Computed values

formula  space group  system  measured  theory  remark  result
MgPb4S4Se  C2/m  P-for-Se substitution (PSe), 1 in 5  -  r²SCAN  -  unit-cell edge length a 13.81 Å; b 4.119 Å; length of lattice vector c 10.28 Å; average bond length at the dopant site (6 nearest neighbors) 2.903 Å; atomic volume change ΔΩ/Ω_0 -1.046 %
Co3Si  Cmcm  (100) surface, 9.3 Å film  bulk Co3Si (phase not stated): band gap = 0 eV (metallic, no gap)  HSE06  -  calculated band gap 0.00 eV
1T-Ta2CS2  P-3m1  two-dimensional (2D) nanosheet, 3 layers  -  HSE06+D3(BJ)  -  calculated band gap 0.00 eV
Mn2Hg5 (100)  P4/mbm  9.7 Å film  -  HSE06  -  DOS near E_F (about ±0.2 eV) 0.350 states/eV per atom; spin polarization near E_F -8.50 %; maximum local spin moment 4.484 Bohr magnetons
TiMo3S7Se  Pm  neutral vacant S site (VS) (site 4 of 7), 24-atom cell  -  r2SCAN+D3(BJ)  -  average nearest-neighbor outward relaxation at the defect site 0.195 Å; maximum change in position of a host atom 0.431 Å
SiBiTe3  P-31m  -  SiBiTe3 (R-3): band gap = 0.25 eV (infrared absorption edge)  HSE06+D3  -  calculated direct band gap 1.378 eV
BaPd2InGe (100)  P4/nmm  4.5 Å film  -  r²SCAN  -  average nearest-neighbor distance 2.633 Å; film thickness measured between the outermost atomic centers 2.658 Å; shortest interatomic distance 2.475 Å
GaAl5P6  P-4m2  Zn-for-Al substitution (ZnAl) (site 3 of 3), 1 in 20  -  r²SCAN  -  substitutional energy 1.72 eV
TlFeBr4 (001)  Pnna  5.1 Å film  -  PBEsol  not the ground state  specific surface energy 0.04 J m⁻²
Fr3Cu3As2  R-3m  S-for-As substitution (SAs), 1 in 8  -  r2SCAN+D3(BJ)  doubtful  substitutional energy -0.42 eV
AuCuIn (001)  I4/mmm  6.8 Å film  -  r²SCAN  -  DOS near E_F (about ±0.2 eV) 0.453 states/eV per atom
Mg2RhSi (11-20)  P63/mmc  10.4 Å film  -  HSE03  doubtful: it includes the strain energy of another functional's geometry  specific surface energy 1.39 J m⁻²
Y6Se2S3  C2/m  La substituting for Y (next to 6 S), 1 in 18  -  r²SCAN  -  unit-cell edge length a 6.822 Å; b 3.940 Å; length of lattice vector c 19.69 Å; average bond length at the dopant site (6 nearest neighbors) 2.884 Å; atomic volume change ΔΩ/Ω_0 1.184 %
ZnHfO3  R-3  -  -  r²SCAN  -  volume 11.5 Å³ per atom
LaPdNiGe2 (100)  P4/nmm  6.3 Å film  -  r²SCAN  -  DOS near E_F (about ±0.2 eV) 0.703 states/eV per atom
MgZnIn4O8  R3m  Cd substituting for In (4-fold site), 25% Cd  -  r²SCAN  -  unit-cell edge length a 6.388 Å; length of lattice vector c 15.22 Å; average bond length at the dopant site (4 nearest neighbors) 2.146 Å; atomic volume change ΔΩ/Ω_0 1.559 %
YSc2O4  Cmcm  neutral interstitial O (O_i), 42-atom cell, from the pure elements  -  LDA  doubtful: it includes the strain energy of another functional's geometry  formation enthalpy -3.55 eV
CuGeO3  C2/m  sheet, 2 layers  -  PBEsol+DMFT  not the ground state  largest long-lived d-shell local moment in the paramagnetic state 0.871 Bohr magnetons; max. d-shell μ_inst 0.948 Bohr magnetons
Au4Cu  I4/m  (100) surface, 9.6 Å film  Cu0.2Au0.8 (alloy): mean surface energy = 1.14 J/m² (1123 K)  PBEsol  -  specific surface energy 1.42 J m⁻²
Co4P4TeSe3  Pc  -  -  PBEsol  -  ΔH_f -0.52 eV/atom
Rh2NiAl4 (0001)  R-3m  20.0 Å film  -  TASK  -  DOS near E_F (about ±0.2 eV) 0.272 states/eV per atom
Hf2MnIr  Fm-3m  neutral Mn vacancy, 32-atom cell  -  MS-B86bl  -  DOS near E_F (about ±0.4 eV) 0.276 states/eV per atom
YNbSi  P4/nmm  (100) surface, 5.9 Å film  -  SOGGA  -  work function 3.60 eV
MgScAu4Zn2  R-3m  neutral Mg-on-Zn antisite, 32-atom cell  -  r²SCAN  -  average nearest-neighbor outward relaxation at the defect site -0.003 Å; maximum change in position of a host atom 0.232 Å